| compound | symmetry | case | functional | remark | result | lab value |
|---|---|---|---|---|---|---|
| sodium amide (NaNH2) | C2/c, no. 15 | - | the Bethe-Salpeter equation (on r²SCAN's bands) | - | lowest singlet exciton binding energy from the Bethe–Salpeter equation 0.752 eV; energy of the first bright exciton relative to the lowest singlet exciton 0.000 meV; total oscillator strength of the lowest bright exciton 2.01 per nm³; lowest bright exciton oscillator strength for optimally polarised light 6.0 per nm³; ΔEST 190.3 meV | - |
| K2CoCuH6 | I4/mmm | - | r2SCAN | - | frequency of the highest optical mode at q = 0 neglecting LO–TO splitting 1841 cm⁻¹; frequency of the most intense IR-active mode 1371 cm⁻¹; fraction of the total IR intensity in the strongest line 67 %; IR intensity of the strongest mode 10419 km/mol per formula unit; total IR intensity per unit volume 141.55 km/mol per Å³ | - |
| Na2Au6In5 | Pm-3 | - | r2SCAN | - | average volume per atom 20.9 Å³ per atom | - |
| BaYCuTe3 | Cmcm | - | r²SCAN+rVV10 | - | average volume per atom 30.9 Å³ per atom | volume = 30.44 Å³/atom (diffraction) |
| Bi2 O12 P2 Pb2 Si1 | I2_12_12_1, no. 24 | - | r²SCAN+rVV10 | - | crystallographic density Dx 6.70 g/cm³; E_compound − E_competing phases 43 meV per atom; cohesive energy Ec 5.14 eV per atom | - |
| K2 Ni1 Te2 | Immm, no. 71 | - | HSE06 | - | calculated VBM–CBM gap 1.28 eV | - |
| F1 H1 Na6 S2 | Fm-3m, no. 225 | - | r²SCAN+rVV10 | - | formation energy -1.37 eV per atom | - |
| chalcopyrite copper aluminum diselenide | I-42d, no. 122 | - | r2SCAN | - | crystallographic density Dx 4.77 g/cm³; E_compound − E_competing phases -37 meV per atom; cohesive energy Ec 3.89 eV per atom | density = 4.69 g/cm³ (chalcopyrite, 298 K) |
| Nb3Re | Fm-3m | - | r2SCAN | - | total magnetic moment per atom 0.00 Bohr magnetons per atom | - |
| CsInCl3 | Fm-3m | - | r2SCAN | - | high-frequency dielectric constant ε∞ (r2SCAN) 3.88 | - |
| Bi3 La1 O4 S2 | Pm, no. 6 | - | r2SCAN | - | average volume per atom 18.6 Å³ per atom | - |
| zinc selenide (ZnSe) | P4/nmm, no. 129 | - | HSE06+D3 | - | calculated direct band gap 2.39 eV; crystallographic density Dx 5.72 g/cm³; E_compound − E_competing phases 191 meV per atom | ZnSe (F-43m): band gap = 2.58 eV (298 K), density = 5.266 g/cm³ |
| Hf1 Se4 Sn1 Tl2 | C2/c, no. 15 | - | r²SCAN+rVV10 | - | average volume per atom 27.4 Å³ per atom | - |
| C6 Ca1 Y2 | I4/mmm, no. 139 | - | PBEsol | - | crystallographic density Dx 3.86 g/cm³; density of states at the Fermi level 0.21 per eV per atom | - |
| B33 ZrPt | - | wavelength: 633, thickness: 10 | PBEsol, for the best-conducting or the mean polarisation | above a zero of ε1 at 3.09 eV that is too damped to count | lowest plasmon resonance energy (max-conductivity or avg. polarization) 13.48 eV | - |
| Cs1 P2 | P2_1/m, no. 11 | - | r2SCAN | - | smallest unscreened plasma frequency for any polarisation direction 0.23 eV; maximum plasma frequency over all directions 3.17 eV; root mean square Fermi velocity 4.87 10⁵ m/s; resistivity scaling figure of merit ρ0 × λ 77.1 10⁻¹⁶ Ω m²; minimum ρλ over the transport axes 26.5 10⁻¹⁶ Ω m²; current spin polarization (I_maj − I_min)/(I_maj + I_min) 0.0 % | - |
| F11 Sm1 Zr2 | Ibam, no. 72 | - | r2SCAN | - | crystallographic density Dx 4.29 g/cm³; E_compound − E_competing phases 10 meV per atom | - |
| Ba2 Hg1 | I4/mmm, no. 139 | - | r2SCAN | - | r2SCAN resistivity of a square wire of width 8 nm at room temperature 49.5 micro-ohm cm | - |
| Lu1 Se3 | Cmcm, no. 63 | - | r²SCAN+rVV10 | - | average volume per atom 22.2 Å³ per atom | - |
| Bi1 O1 Rb1 Se1 | P4/nmm, no. 129 | - | HSE06 | - | total magnetic moment per atom 0.00 Bohr magnetons per atom | - |
| As1 P1 S3 | R3m, no. 160 | - | HSE06 | - | calculated VBM–CBM gap 1.13 eV | - |
| Ag1 H2 Li3 | P-3m1, no. 164 | - | r2SCAN | - | transparency bandwidth above the lowest plasmon energy 0.09 eV; hyperbolic bandwidth 1.77 eV; C*ab 18; color coordinate L* 79; color coordinate a* -7; b* value 16 | - |
| Mo1 S4 Se4 W3 | P-6m2, no. 187 | - | r²SCAN+D4 | - | minimum eigenvalue of the hole effective-mass tensor 0.71 m0; highest hole effective mass in any crystal direction 2.38 m0; energy separation to the next band at the valence band maximum 0.22 eV; average in-plane hole effective mass 0.71 m0 | - |
| Bi1 Cl2 N1 Ti2 | P2/m, no. 10 | - | r²SCAN, for the best-conducting or the mean polarisation | - | lowest plasmon resonance energy (max-conductivity or avg. polarization) 3.79 eV | - |